First-principles data

MnCu8 (I4/mmm)
functional: r²SCAN+rVV10
volume: 11.7 Å³ per atom

La2N (R-3m)
functional: r²SCAN+rVV10
volume: 26.2 Å³ per atom

gamma-Ca2SiO4 (Pnma)
functional: G0W0 with the Bethe-Salpeter equation (from r²SCAN)
energy of the lowest direct exciton by G0W0 and the Bethe-Salpeter equation: 6.52 eV
computed binding energy of the exciton that the optical gap counts: 0.85 eV

(1 0 0)-oriented ScFeGa5 surface (P4/mmm)
functional: r²SCAN
surface energy: 1.27 J/m²

Fe5B3 (I4/mcm)
functional: r²SCAN
shear modulus: 150 GPa
Young's modulus: 369 GPa

schmitterite (UTeO5) (Pbcm)
functional: HSE06+D3
energy of formation: -2.31 eV per atom
lab value: formation enthalpy = -1605 kJ/mol (298.15 K, National Bureau of Standards evaluation of thermochemical measurements)

Hf2Zr8MnSb5 (I422), (110) surface
functional: r²SCAN
surface energy: 1.45 J/m²

CuHgF4 (I4/mcm)
functional: r²SCAN
density: 7.32 g/cm³
energy above competing phases: -6 meV/atom
cohesive energy: 3.04 eV/atom

monoclinic Cu2SiS3
functional: r²SCAN
density: 3.99 g/cm³
energy above competing phases: 6 meV/atom
cohesive energy: 4.10 eV/atom
lab value: density = 3.63 g/cm³ (low-temperature)

LaPt5Ge3 (Cmcm)
functional: r²SCAN
net moment: 0.00 μB per atom

ScRu4Sn3 (I4/mmm)
functional: r²SCAN
energy of formation: -0.38 eV per atom

(1 0 0)-oriented MgGa2Te4 surface (I-4)
functional: r²SCAN+rVV10
surface energy: 0.54 J/m²

MgTi (Cmme)
functional: GGA-PBEsol
net moment: 0.00 μB per atom

V2GaN (P63/mmc)
functional: r²SCAN+rVV10
volume: 11.5 Å³ per atom

Ni5ZrO4(BO3)2 (Pmc21)
functional: r²SCAN+U
remark: the magnetic order is undecided
net moment: 0.11 μB per atom

Ir3Al4 (R-3m)
functional: r²SCAN
root-mean-square Fermi velocity: 5.83 10⁵ m/s
plasma frequency along a: 5.87 eV
plasma frequency along b: 5.87 eV
plasma frequency along c: 3.51 eV

(21-30)-oriented Zr2IrAl3 surface (P63/mmc)
functional: r²SCAN
work function: 3.88 eV

Ti4ZnN2 (Cmcm), neutral nitrogen vacancy (V(N)), nitrogen chemical potential at its upper limit
functional: r²SCAN
defect formation energy: 4.68 eV

ordered In0.25Ga0.75N (P-43m)
functional: r²SCAN
shear modulus: 92 GPa
Young's modulus: 235 GPa

double perovskite La2MgTiO6
functional: r²SCAN for the defects, against the other code's G0W0 band edges
p-type doping limit above G0W0's valence-band top: 1.87 eV
n-type doping limit below G0W0's conduction-band bottom: 0.62 eV

TbVO3 (Pnma)
functional: r²SCAN+U
remark: 4f moments left out
largest atomic moment: 1.47 μB
magnetisation: 0.00 T
lead of parallel spins over the best other order: -27.5 meV per magnetic atom
lab value: ordered moment = 7.6 μB (for Tb, 1.5 K)

Zn4TeSe2S (I-42m)
functional: HSE
computed least direct gap: 2.41 eV
computed band gap with spin-orbit coupling: 2.27 eV

Ca3Bi4 (Cmcm)
functional: r²SCAN
volume: 32.5 Å³ per atom

(0 1 0)-oriented ZrAsTe surface (Immm)
functional: r²SCAN+rVV10
work function: 5.06 eV

Al (Fm-3m), (311) surface
functional: r²SCAN+rVV10
work function: 4.30 eV
lab value: Al (Fm-3m): work function = 4.41 eV

Ag2BeSiS4 (I-4)
functional: r²SCAN
density: 4.14 g/cm³
energy above competing phases: -3 meV/atom
cohesive energy: 3.90 eV/atom

(1 1 2)-oriented stannite-type Cu2ZnSnSe4 surface
functional: r²SCAN+rVV10
surface energy: 0.57 J/m²

(1 0 0)-oriented tetragonal TiSnO3 surface (P4mm)
functional: r²SCAN+U+rVV10
surface energy: 0.90 J/m²

TaMnRu2 (Fm-3m)
functional: r²SCAN
bulk modulus: 237 GPa

(0 0 1)-oriented LaY17Ir6O36 surface (P1)
functional: r²SCAN
surface energy: 1.26 J/m²

BaMg2O3 (Immm), interstitial Be
functional: r²SCAN, against HSE06's band edges
remark: with a trapped carrier that spread in a larger cell
defect's deepest level, from the nearer band edge: 0.33 eV

Nb3Ga2 (P4/mbm)
functional: r²SCAN+rVV10
bulk modulus: 183 GPa